DFT results

hexagonal In2ZnS4 (space group P-3m1) was studied in r2SCAN+D3(BJ), where its atomic volume equals 23.1 A^3/atom. As measured, In2ZnS4 (P-3m1) has a volume of 22.63 Å³/atom (diffraction).
orthorhombic ReWNb2S8 (space group Pmm2) (ordered, space group Pmm2, 0% unlike pairs) was studied in rVV10, where its calculated energy band gap equals 0.00 eV.
antiperovskite Ba3SnO (space group Pm-3m) was studied in r2SCAN+SOC, where its atomic volume equals 32.7 A^3/atom. When it is measured, the volume is 32.34 Å³/atom (diffraction).
orthorhombic AuNiZr2 (space group Pmc2_1) was studied in mBEEF, where its calculated energy band gap equals 0.00 eV.
Within vdW-DF2, orthorhombic Fe3Co13 (space group Amm2) (remark: doubtful: it includes the strain energy of another functional's geometry) is found to have a formation energy of 0.09 eV atom⁻¹.
Within PET-MAD-S 1.6 (machine-learned potential), hexagonal Pd6ScGe2 (space group P-62m) (remark: without LO-TO splitting) is found to have a highest Γ-point phonon frequency of 262 cm⁻¹.
Within SG4, rhombohedral Mg2Hg3Te5 (space group R-3m) (remark: doubtful: it includes the strain energy of another functional's geometry) is found to have a formation energy of -0.29 eV atom⁻¹.
cubic FeMn3Co4 (space group Im-3m) was studied in r2SCAN, where its speed of sound (shear waves, polycrystal) equals 3.787 km s⁻¹ and its elastic Debye temperature θ_D equals 555.8 K.